First-principles data

formula  space group  case  method  remark  result  experiment
PtNi5  Pmmm  -  PBE  -  lattice constant a 2.600 Å; length of lattice vector b 3.536 Å; cell length c 7.702 Å; density ρ 11.46 g/cc; avg. NN distance rNN 2.474 Å; separation of the closest pair of atoms 2.443 Å  -
trigonal MgLaGa  P31m  tin at the magnesium position, 1 out of 9  r2SCAN  -  lattice constant a 7.611 Å; cell length c 4.613 Å; ⟨dNN⟩ (dopant site, 12-fold coordination) 3.304 Å; per-atom volume change ΔV/V0 0.108 %  -
tetragonal Ru2IrNi2Al5  P4mm  -  PBE  -  DOS within ~0.2 eV of EF 0.443 states/eV per atom  -
orthorhombic Li2S3 (lithium trisulfide)  Cmc2_1  -  MACE-MPA-0 (machine-learned potential)  -  volume 20.0 Å³/atom  -
orthorhombic NbIrSi(001) surface  Pnma  14.5 Å thick film  PBEsol  -  vacuum work function 4.36 eV  -
HfSiO  P4/nmm  (100) surface, 6.5 Å film  MACE-MPA-0 (machine-learned potential)  -  surface energy γ 1.11 J m⁻²  -
PtTa2S2Se4  -  sheet  PBE  -  lattice constant a 3.353 Å; length of lattice vector b 9.529 Å; avg. NN distance rNN 2.487 Å; thickness d from the bottommost to the topmost atom 3.731 Å; mean Pt–neighbor distance (4 nearest neighbors) 2.444 Å  -
Ag3Cd  P63/mmc  (0001) surface, 7.2 Å film  r2SCAN  -  calculated VBM–CBM gap 0.00 eV  -
wurtzite aluminum nitride  -  neutral missing aluminum atom, 36-atom simulation cell, Al-rich chemical potentials  PBE  -  E_f 9.11 eV  -
rhombohedral Be2PI  R3m  ultrathin sheet, 1L nanosheet  PBE+D3(BJ)  -  heat of formation -0.19 eV/atom  -
orthorhombic GaAlNAs  Pmm2  carbon at the nitrogen position, 12.5% C doping  PBE  -  DOS within ~0.4 eV of EF 0.174 states/eV per atom  -
B20 cobalt monosilicide(001) surface  P2_13  4.4 Å thick film  PBE  -  avg. NN distance rNN 2.289 Å; extent of the slab's atomic coordinates along the surface normal 2.842 Å; separation of the closest pair of atoms 2.278 Å  -
monoclinic ordered SnS1.5Se0.5  Cm  -  PBEsol+D3(BJ)  -  calculated lowest direct bandgap 1.180 eV  -
rhombohedral GeSb2Se4  R3m  titanium at the antimony position (site 1 of 2), 12.5% Ti doping  rev-vdW-DF2  -  lattice constant a 3.997 Å; cell length c 38.91 Å; ⟨dNN⟩ (dopant site, 6-fold coordination) 2.641 Å; per-atom volume change ΔV/V0 -1.303 %  -
trigonal ordered W0.5Mo0.5Te2  P-3m1  -  HSE06  doubtful: the step to a band edge, which was taken from another method's bands, may not hold here  calculated largest Eg near the Fermi energy 1.164 eV; calculated E_gap (HOMO-LUMO) 1.164 eV  -
hexagonal KZnP  P6_3/mmc  indium at the zinc position, -1% biaxial strain in the (0001) plane, 1/8 doping  PET-OMat-S (machine-learned potential)  -  substitutional energy 1.13 eV  -
rhombohedral Ge4SnSiN8  R3m  neutral hydrogen at an interstitial site, 28-site supercell, all Δμ = 0 relative to the elemental phases  MACE-MPA-0 (machine-learned potential)  -  E_f 0.73 eV  -
Ga6TeSe5  -  ultrathin sheet  LDA  doubtful  conduction band minimum below the vacuum level 4.08 eV  -
trigonal ordered Cd0.5Mg0.5Te  P3m1  neutral missing cadmium atom, 36-site supercell, all Δμ = 0 relative to the elemental phases  r²SCAN+D3(BJ)-ATM  doubtful: it includes the strain energy of another functional's geometry  E_f 3.22 eV  -
alpha-Zr  P63/mmc  -  PBE  -  lattice constant a 3.227 Å; cell length c 5.161 Å; density ρ 6.508 g/cc; avg. NN distance rNN 3.183 Å; separation of the closest pair of atoms 3.183 Å  a = 3.235 Å (X-ray diffraction), density = 6.5 g/cm³ (α, hcp, 298 K)
monoclinic ordered HgSe0.2Te0.8  Cm  -  PBEsol  -  lattice constant a 15.13 Å; length of lattice vector b 4.571 Å; cell length c 11.16 Å; density ρ 7.888 g/cc; avg. NN distance rNN 2.758 Å; cell angle beta (conventional cell) 119.7 deg  -
orthorhombic WMoGeSi3(010) surface  Amm2  6.8 Å thick film  PW91  doubtful: it includes the strain energy of another functional's geometry  surface energy γ 1.99 J m⁻²  -
L10 NiZn  P4/mmm  -  PBE  -  volume 12.1 Å³/atom  volume = 12.19 Å³/atom (diffraction)
kyanite (Al2SiO5)  P-1  -  PBE  -  lattice constant a 5.636 Å; length of lattice vector b 7.205 Å; cell length c 7.935 Å  a = 7.126, b = 7.852, c = 5.572 Å (single crystal, single-crystal X-ray diffraction, on the paper's own axes)
GaAlO3  Cm  Sn substituting for Ga (6-fold site), 16.7% Sn  LDA  -  calculated largest Eg near the Fermi energy 2.555 eV; calculated E_gap (HOMO-LUMO) 0.000 eV  GaAlO3 (alloy, R-3c): band gap = 6.45 eV (film, XPS energy-loss onset)
zinc-blende aluminum arsenide(110) surface  -  8.1 Å thick film  r2SCAN  -  calculated lowest direct bandgap 2.062 eV  bulk AlAs (zincblende, F-43m): smallest direct gap = 3.14 eV (300 K, transmission)
hexagonal InAl3C3  P-6m2  nitrogen at the carbon position (4-fold site), 1 out of 12  PBEsol  -  substitutional energy -2.96 eV  -
monoclinic CaMg5Te6  Cm  -  HSEsol  -  calculated largest Eg near the Fermi energy 3.064 eV; calculated E_gap (HOMO-LUMO) 3.064 eV  -
orthorhombic Ag3Sn(100) surface  -  7.2 Å thick film  PBEsol  -  surface energy γ 0.78 J m⁻²  -
monoclinic In2AlPAs2(010) surface  Cm  4.2 Å thick film  HSE06@PBE  -  ionization energy 5.79 eV  -
orthorhombic LiBC5  Amm2  -  PBE  -  heat of formation -0.24 eV/atom  -
RuNiGe2  Pmn21  -  PBEsol  doubtful  shear modulus (VRH average) 93.81 GPa; Young's modulus E in the Hill approximation 240.7 GPa; Voigt-Reuss-Hill Poisson ratio ν_VRH 0.283; polycrystalline longitudinal sound velocity 5.827 km/s; isotropic aggregate VS 3.206 km/s; Debye temperature ΘD from the average sound velocity 442.8 K  -